Simulation summary

Formula  Symmetry  Case  Method  Remark  Calculated widest gap in the density of states around EF [eV]  Calculated energy gap between occupied and unoccupied states [eV]  observed
Cu6Zn3Sn3S8Se4  Cm  -  HSE06  -  1.025  1.025  -
orthorhombic LaGaO₃  Pnma, #62  selenium dopant on an oxygen site (Se_O) (site 2 of 2), 1-in-24 replacement  GW (G0W0@PBE)  doubtful: the cells may differ in a second way, such as a distortion that only some of them made, so their differences needn't come from the stated change  4.238  4.238  undoped LaGaO3 (Pnma): band gap = 4.4 eV
Mg2 O7 Zn5  C2/m, #12  -  HSE06  -  3.364  3.364  -
Al2 In1 N4 Sc1  Pmm2, #25  neutral missing aluminum atom (v_Al) (site 1 of 2), 32 atoms per supercell  LDA  -  1.355  0.000  -
K2 Pb1 Se1 Te1  P2₁/m, #11  neutral missing lead atom (v_Pb), 40 atoms per supercell  r2SCAN+rVV10  doubtful: the moment doesn't fit the electron count, so bands are partly filled on this k-mesh  1.557  0.000  -
NaCl-type GaN  -  platinum dopant on a gallium site (Pt_Ga), 1-in-27 replacement  rev-vdW-DF2  -  0.522  0.000  undoped GaN (2H, P63mc): band gap = 3.44 eV (direct)
LiMgBN2  I-4m2  -  rVV10  -  2.315  2.315  -
In2ZrF6  P-3m1  -  HSE06  -  3.856  3.856  -
rhombohedral BiAlO₃  -  chromium dopant on a bismuth site (Cr_Bi), 1-in-8 replacement  r2SCAN-L  -  2.449  2.449  -
Co1 I4 Rb2  P2₁/m, #11  -  WC  -  0.581  0.581  -
Be1 Cd2 Se1 Te2  Imm2, #44  neutral missing tellurium atom (v_Te) (next to 2 Be and 2 Cd), 30 atoms per supercell  PBEsol  -  1.264  1.264  -
F6 Ru1 Tl1  R3̄, #148  lead dopant on a ruthenium site (Pb_Ru), 1-in-4 replacement  PBEsol  -  0.479  0.000  -
Zn7S5Te2  Cm  I substituting for Te (site 2 of 2), 16.7% I  HSE06  -  1.909  0.000  -
wolframite-type MgMoO₄  P2/c, #13  -  PBEsol  -  2.534  2.534  MgMoO4 (C2/m): optical gap = 4.97 eV (the energy at which the edge's Urbach tails converge, from 100 to 500 K, by optical absorption, on a single crystal)
Bi4 Ge1 Te7  P3̄m1, #164  -  r2SCAN  -  0.803  0.803  band gap = 0.22 eV (0 K, intrinsic conductivity against temperature)
O3 Sn1 Zn1  Pnc2, #30  neutral missing oxygen atom (v_O) (site 2 of 4), 40 atoms per supercell  GW (G0W0@PBEsol)  -  2.435  2.435  O3 Sn1 Zn1 (phase not stated): band gap = 3.5 eV (1e+20 carriers per cm³)